DFT-r2SCAN gives triclinic Ge3MoO9 (space group No. 1) a volume of 11.4 A^3/atom. revTPSS gives orthorhombic Ga2Co2FeGe (space group No. 65) (remark: the magnetic order is undecided) a total magnetic moment per atom of 0.49 μ_B/atom. DFT-r2SCAN gives monoclinic Ta2As3 (space group No. 12) a bulk modulus B of 151 GPa. r2SCAN+rVV10 predicts that monoclinic GeRuTeO7 (space group No. 5) has a ΔEf of -1.27 eV per atom. DFT-r2SCAN gives LaAl4Si3 (space group Cmcm) a total magnetic moment per atom of 0.00 μ_B/atom. r2SCAN+rVV10 predicts that CuTaWO7 (space group P1) has a volume of 11.8 A^3/atom. DFT-r2SCAN gives ZrO2 (space group C2/m) a ΔEf of -3.58 eV per atom. In experiments on ZrO2 (phase not stated), the formation enthalpy is -1080 kJ/mol (298 K). r2SCAN+rVV10 gives orthorhombic gallium sesquiselenide a calculated density of 5.08 g cm⁻³ and a cohesion energy of 3.52 eV per atom. As measured, Ga2Se3 (phase not stated) has a cohesive energy of 3.37 eV per atom (heats of formation). DFT-r2SCAN predicts that Y2FeC (space group C2/m) has a volume of 20.5 A^3/atom. r2SCAN+rVV10 predicts that triclinic Cu2NiGeP4 (space group No. 1) has a ΔEf of -0.19 eV per atom. DFT-r2SCAN predicts that monoclinic magnesium metagermanate (space group No. 12) has a theoretical VBM–CBM gap of 4.15 eV. When MgGeO3 (Pbca) is measured, the optical gap is 5.68 eV (polycrystal, 295 K, diffuse reflectance). r2SCAN+rVV10 gives tetragonal Cr2ScAs2 (space group No. 129) (remark: the magnetic order is undecided) a total magnetic moment per atom of 0.00 μ_B/atom.